First-principles data

When Bi2TeSe (P3m1) (uniaxially strained by +0.5% along [11-20]) is calculated with PBE+D3(BJ), the volume is 31.2 Å³/atom. When MoSi2 (molybdenum disilicide) (P6/mmm) is calculated with PET-MAD-S 1.6 (machine-learned potential), the volume is 13.5 Å³/atom. Experiment gives MoSi2 (I4/mmm) a volume of 13.42 Å³/atom (diffraction). When BaAl2PbO6 (P4/mmm) is calculated with MACE-MPA-0 (machine-learned potential), the volume is 11.8 Å³/atom. We ran PET-OMat-S (machine-learned potential) on Ti2Pt2GeSi (P-4m2) (+1.5% biaxial strain parallel to (001), zero out-of-plane strain) and found that its E_strained − E_unstrained is 8.104 meV atom⁻¹ and its average in-plane stress (tensile positive) is 4.788 GPa. We ran HSE06@PBE on PbSi9 (I-4) (+5.4% shear strain between [110] and [001]) and found that its calculated direct band gap is 1.321 eV. When TaTi3Si3Ge (Pmm2) (ε_biax = +2.4% in the (001) plane) is calculated with PBE, the density of states within about 0.2 eV of the Fermi energy is 0.608 states/eV per atom. When BaGdSi4 (Immm) (ε_biax = +2% in the (010) plane) is calculated with SevenNet-0 (machine-learned potential), the E_strained − E_unstrained is 4.130 meV atom⁻¹ and the average in-plane stress (tensile positive) is 1.415 GPa. We ran r2SCAN+rVV10 on PdNiGeSi (Pm) (under 3 GPa pressure) and found that its density of states within about 0.4 eV of the Fermi energy is 0.264 states/eV per atom. When CoAlNi2 (R3m) is calculated with PBE, the E_f is -0.10 eV atom⁻¹. We ran SevenNet-l3i5 (machine-learned potential) on TiVC2 (Imma) and found that its Hill shear modulus is 157.9 GPa, its E_VRH is 392.0 GPa, its highest Gamma-point phonon wavenumber of the calculated cell is 732.1 cm-1, its energy relative to the ordered R-3m structure is 23.18 meV atom⁻¹, its νH is 0.241 and its polycrystalline P-wave velocity is 9.326 km/s. When Mg2CdZnO4 (P4/mmm) is calculated with LAK, the electron band mass is 0.25 m_e. When AlW2 (Fmmm) is calculated with EAM (force field) (remark: doubtful: it relaxed to a cell whose proportions differ from the given one's by over 8%), the lowest zone-center optical phonon frequency (negative if imaginary) is 87.13 cm-1. When CeOS (F-43m) is calculated with PBE (remark: without LO-TO splitting), the highest optical phonon frequency at Γ is 292 cm-1. We ran PET-MAD-S 1.6+D3(BJ) (machine-learned potential) on SnGeSSe3 (Pm) (+2.4% biaxial strain in the (001) plane, other dimensions held) and found that its E_strained − E_unstrained is 12.64 meV atom⁻¹ and its average in-plane stress (tensile positive) is 3.381 GPa. We ran PBE on NbV2WSi8 (Pmmm) (at 4 GPa) and found that its volume is 13.3 Å³/atom. We ran WC on Al2TaNbO8 (Cm) (+0.75% biaxial strain in the (001) plane) (remark: doubtful) and found that its orientationally averaged effective hole mass (harmonic average) is 2.857 m_e. When BaSrTa2O6 (P4/mmm) (+1.6% uniaxial strain along [100], other dimensions held) is calculated with PBEsol, the E_strained − E_unstrained is 3.314 meV atom⁻¹ and the uniaxial stress (tension positive) is 5.303 GPa. When LaYTa2O8 (P2) is calculated with SevenNet-l3i5+D3(BJ) (machine-learned potential), the lowest zone-center optical phonon frequency (negative if imaginary) is 105.7 cm-1. We ran PBEsol on Y3Ir2Ga2Sb2 (C2/m) (uniaxial strain ∥ [001]: +1.5%, transverse dimensions constant) and found that its density of states within about 0.2 eV of the Fermi energy is 0.466 states/eV per atom, its E_strained − E_unstrained is 2.263 meV atom⁻¹ and its uniaxial stress (tension positive) is 2.635 GPa. We ran PBEsol on SnPbGe2 (Pmm2) (ε_biax = -2.4% in the (100) plane) and found that its volume is 29.4 Å³/atom. When ScZnInO4 (R3m) is calculated with LDA, the lowest zone-center optical phonon frequency (negative if imaginary) is 80.80 cm-1. When HFeO2 (C2/c) is calculated with r²SCAN, the calculated energy band gap is 1.32 eV. When Zn3In2S6 (P3m1) (uniaxially strained by +2.25% along [1-100]) is calculated with HSE06, the calculated energy band gap is 0.84 eV. Experimentally, unstrained Zn3In2S6 (P3m1) has a band gap of 2.74 eV (powder, diffuse reflectance). When Al2GaN3 (P3m1) is calculated with PBEsol, the electron band mass is 0.28 m_e.